Computed values

With r2SCAN+U, we obtain for NiMo2O6 in P21/c an average volume per atom of 10.8 Å³ per atom.
As measured, Br6IP (Pnma) has a volume of 33.32 Å³/atom (200 K, diffraction). Calculations on Br₆IP in P4̄2₁m, no. 113 with r2SCAN+D4 yield an average volume per atom of 37.9 Å³ per atom.
Calculations on SrLaNi2O4 in I4/mmm with r²SCAN yield an average volume per atom of 12.9 Å³ per atom.
With r2SCAN+rVV10, we obtain for H5P3O10 in P1 an average volume per atom of 9.9 Å³ per atom.